Computed values

- SnGeAs₂Se₂ (Pnna, #52): rVV10 (remark: doubtful) electron effective mass 0.35 m_e
- ZnTi2Mo (P4/mmm): PET-OMat-S (machine-learned potential) bulk modulus K 122 GPa
- RhZn₂Al₆ (P6̄2m, #189): PBEsol+DMFT largest screened d-shell local moment in the paramagnetic phase 0.029 μB, largest instantaneous d-shell magnetic moment 1.103 μB, quasiparticle mass enhancement factor m*/mb 1.012
- γ-InSe, [11̄00], [112̄0] shear strain component = +3.38%: LDA E(ε) − E(0) 2.358 meV per atom, shear stress 0.794 GPa
- MgHfIr₂ (Fm3̄m, #225): SOGGA11 calculated bandgap energy 0.00 eV
- Co₄CuAgAl₂ (Cmmm, #65), +4.5% biaxial (001) strain at constant perpendicular cell length: r2SCAN electronic DOS in a window of about ±0.2 eV centered on the Fermi energy 0.415 states/eV per atom, spin polarization near the Fermi level -17.87 %, highest spin magnetic moment among all atomic sites 1.722 μB, E(ε) − E(0) 50.43 meV per atom, average in-plane stress (tensile positive) 12.70 GPa
- Y₃Ru₂Au (P4/mmm, #123), +3% strain applied along the [100] axis: r2SCAN (remark: doubtful) E(ε) − E(0) 6.669 meV per atom
- NbNi2Cu (I4/mmm): MACE-MPA-0 (machine-learned potential) isotropic shear modulus μ (Hill approximation) 97.84 GPa, VRH-averaged elastic modulus E 254.0 GPa, second-order elastic constant C11 298.7 GPa, second-order elastic constant C12 140.7 GPa, second-order elastic constant C13 178.5 GPa, second-order elastic constant C33 295.7 GPa
- CsCl-type CoSi, [001], [110] shear strain component = +6.75%: r²SCAN+SOC calculated bandgap energy 0.00 eV
- Zr3N4 (C2/m): PET-OMAD-S (machine-learned potential) (remark: without LO-TO splitting) highest Γ-point phonon frequency 732 cm^-1
- CaCdHgF6 (Imm2): r²SCAN+D4 electron effective mass 0.51 m_e
- Rb₂Cu₂HfS₄ (C222, #21), +1.5% strain applied along the [001] axis: r2SCAN E(ε) − E(0) 1.146 meV per atom, axial stress under uniaxial loading (tensile positive) 1.003 GPa
- rocksalt BaO (Fm3̄m, #225), ε_biax = +1% in the (110) plane: r2SCAN (remark: without LO-TO splitting) highest Γ-point phonon frequency 107 cm^-1 [observed: unstrained BaO (Fm-3m): highest zone-centre phonon = 146 cm⁻¹ (infrared TO mode)]
- LiRh₂Si (Immm, #71): PBEsol volume per atom 11.7 Å3/atom
- Mg3Zn2Se5 (I-4m2), +3% uniaxial strain along [110]: MACE-MPA-0 (machine-learned potential) E(ε) − E(0) 2.504 meV per atom, axial stress under uniaxial loading (tensile positive) 1.097 GPa
- K₄SnGeSe₂Te₂ (Pm, #6): PBEsol volume per atom 36.6 Å3/atom